Computed values

AgBC4N4 (space group P-43m)
functional: DFT-r2SCAN
mean atomic volume: 19 Å³ per atom

triclinic C<sub>6</sub>H<sub>11</sub>Cl<sub>2</sub>N<sub>3</sub>O<sub>10</sub> (space group P-1)
functional: r2SCAN+rVV10
mean atomic volume: 10 Å³ per atom
measured: volume = 10.13 Å³/atom (115 K, diffraction)